DFT results

formula	space group	case	method	remark	result	measured
O2-lithium cobalt oxide	-	-	MACE-MPA-0 (machine-learned potential)	-	volume per atom 9 Å³ per atom	LiCoO2 (R-3m): volume 8.04 Å³/atom (298 K, diffraction)
La$_{2}$C$_{3}$ (lanthanum sesquicarbide)	I$\bar{4}$3d	biaxially strained by +1.6% in the (001) plane	DFT (r2SCAN)	-	theoretical energy band gap 0.0 eV	unstrained La2C3 (I-43d): band gap 0 eV (a metal, no gap)
WMoO$_{5}$	Amm2	biaxially strained by -1.5% in the (100) plane	DFT (PBE)	-	volume per atom 13 Å³ per atom	-
InGa$_{2}$AlO$_{6}$	R3	-	DFT (PBEsol)	-	lowest q = 0 optical phonon frequency ν$_{opt}$ (minus sign if imaginary) 148.5 cm^-1	-
MnNiP	P$\bar{6}$2m	-	SCAN	-	net magnetization 0.9 μ_B/atom	-
ZnCo$_{2}$Ge	Fm$\bar{3}$m	-	DFT (PBEsol)	-	E$_{f}$ -0.2 eV atom⁻¹	-
NaYSe$_{2}$	R$\bar{3}$m	-	DFT (r2SCAN)	doubtful: it includes the strain energy of another functional's geometry	E$_{f}$ -2.0 eV atom⁻¹	-
SnSi$_{9}$C$_{2}$	Cm	-3% [010] uniaxial strain, lateral dimensions fixed	DFT (PBEsol)	doubtful	ΔE vs. the undeformed cell 8.543 meV atom⁻¹	-